Simulation summary

| Crystal | Space group | System | Functional | Remark | Result | experimental value |
|---|---|---|---|---|---|---|
| NaBS2 | P21/c | +0.75% biaxial strain in the (001) plane | DFT (PBEsol) | - | unit-cell edge length a 7.286 Å; b lattice parameter 5.499 Å; lattice parameter c 10.75 Å; theoretical density 1.622 g/cm^3; mean nearest-neighbour (NN) spacing 2.043 Å; smallest first-neighbour distance of boron 1.785 Å | - |
| orthorhombic bismuth manganese trioxide | - | - | PBE+U | - | unit-cell edge length a 5.741 Å; b lattice parameter 7.748 Å; lattice parameter c 5.624 Å | - |
| CoZnO₂ | P3m1, trigonal | -3% biaxial strain in the (0001) plane | rigid-ion Morse (force field) | not the ground state | E_strained − E_unstrained 12.63 meV/atom; average in-plane stress (σxx + σyy)/2 (tensile > 0) -6.006 GPa | - |
| Co₅Cu₃ | P-6m2, hexagonal | - | SevenNet-l3i5 (machine-learned potential) | - | mean atomic volume 11 Å³/atom | - |
| CaMn₂PAs | P3m1, trigonal | at 4 GPa | DFT (PBEsol) | - | net magnetic moment μ 0.0 μ_B/atom | - |
| CsBaInP₂ | P-4m2, tetragonal | - | DFT (PBEsol) | doubtful | density of electronic states g(E) within roughly 0.2 eV on either side of the Fermi level 0.086 states/eV per atom | - |
| Nb₂RuCu | P4/mmm, tetragonal | -1% uniaxial strain along [001] | r2SCAN meta-GGA | - | calculated energy gap 0.0 eV | - |
| La2GeSiO7 | Cm | - | r2SCAN meta-GGA | - | electron band mass 0.55 m_e | - |
| Ga₆AlAs₇ | R3m, rhombohedral | - | DFT (PBEsol) | - | mean atomic volume 23 Å³/atom | - |
| Ta₅AlSiC₃ | R3m, rhombohedral | - | SevenNet-l3i5 (machine-learned potential) | - | elastic tensor component C44 101.3 GPa; Poisson's ratio (Voigt–Reuss–Hill average) 0.318; isotropic aggregate VP 5.027 km s⁻¹; speed of sound (shear waves, polycrystal) 2.597 km s⁻¹; Debye temperature (elastic) 362.3 K | - |
| TiGeO₄ | Cmmm, orthorhombic | +1.6% biaxial strain in the (001) plane | DFT (PBE) | - | E_strained − E_unstrained 4.889 meV/atom; average in-plane stress (σxx + σyy)/2 (tensile > 0) 4.970 GPa | - |
| Be₁₀ZnCdO₁₂ | P1, triclinic | +3% biaxial strain in the (010) plane | DFT (PBE) | doubtful | directional harmonic mean hole mass ⟨1/mh*⟩⁻¹ 1.590 m_e | - |
| cadmium difluoride | Fm-3m, cubic | on the lattice of HgF2 | DFT (PBEsol) | - | calculated direct band gap 3.068 eV | unstrained CdF2 (Fm-3m): smallest direct gap = 8.7 eV |
| zinc-blende tin monocarbide | - | -0.8% uniaxial strain along [110] | r2SCAN meta-GGA | - | calculated energy gap 1.0 eV | - |
| In₂Ga₂Se₃Te | - | ultrathin sheet | DFT (PBEsol) | doubtful | electron affinity (EA) 4.1 eV | - |
| K2TaNbO6 | P4mm | -2% biaxial strain in the (001) plane | DFT (PBE) | - | mean atomic volume 13 Å³/atom | - |